We ran revPBE0+SOC on wolframite-type scandium tantalate (+2% uniaxial strain along [100], other dimensions held) and found that its computed smallest direct gap is 6.516 eV.

We ran PBE0 on tetradymite-type Bi2Te2Se [R-3m] (+3% uniaxial strain along [1-100]) and found that its computed smallest direct gap is 1.000 eV. When unstrained Bi2Te2Se (kawazulite, rhombohedral tetradymite-type, R-3m) is measured, the band gap is 0.3 eV (single crystal, 295 K, infrared reflectance with Kramers-Kronig analysis).

We ran r2SCAN on monoclinic W4S7Se [Cm, No. 8] and found that its computed smallest direct gap is 1.676 eV.

We ran HSE06+D3 on CuC2N3 [Cmcm] (-2% biaxial strain in the (001) plane) and found that its computed smallest direct gap is 3.969 eV.